Compound	Space group	System	Functional	Result	measured
NaThCoH6	F-43m, no. 216	-	DFT-r2SCAN	volumetric mass density 6.26 g cm⁻³; ΔE vs. competing phases 0 meV/atom; cohesion energy 3.28 eV per atom	-
RbCr2F6	F222	-	r2SCAN+U	volume 17.6 A^3/atom	-
K2HgSn	Cmcm, no. 63	-	r2SCAN+rVV10	magnetic moment per atom 0.00 Bohr magnetons per atom	-
YZrBSe	P63mc, no. 186	-	DFT-PBE	volumetric mass density 5.73 g cm⁻³; cohesion energy 5.82 eV per atom; density of states at the Fermi level 0.24 per eV per atom	-
ordered BaTa2Se2.5S1.5	Cm, no. 8	-	DD-r2SCANH with spin-orbit coupling	lowest direct band-to-band transition energy minus band gap in DD-r2SCANH 0.13 eV	-
SrAg2SiS4	I-42m, no. 121	gap: HSE06, wavelength: 589, thickness: 500	r2SCAN+rVV10 with independent particles and HSE06's gap, at 589 nm	refractive index at 589 nm (for photon energies below the direct gap) 2.52; double refraction at 589 nm (if that is longer than the direct-gap wavelength) 0.216	-
Al3VO6	R-3	-	DFT-PBE	largest atom-resolved magnetic moment 1.35 Bohr magnetons; saturation magnetization 0.00 T; energy gain of the FM state over the most stable alternative spin configuration -79 meV per magnetic atom	-
SrIr4B4	P42/n, no. 86	-	DFT-PBE	volume 13.2 A^3/atom	-
Pd3As	I-4, no. 82	-	DFT-PBE	ΔE_f -0.36 eV per atom	-
Li2TlAlO4	I-42m, no. 121	-	DFT-r2SCAN	shear modulus 41 GPa; tensile modulus 107 GPa	-
Bi8S3	R-3m	-	r2SCAN+rVV10	calculated band-gap energy 0.00 eV	-
LiGaSi	F-43m	-	DFT-r2SCAN	volume 16.8 A^3/atom	volume 18.83 Å³/atom (diffraction)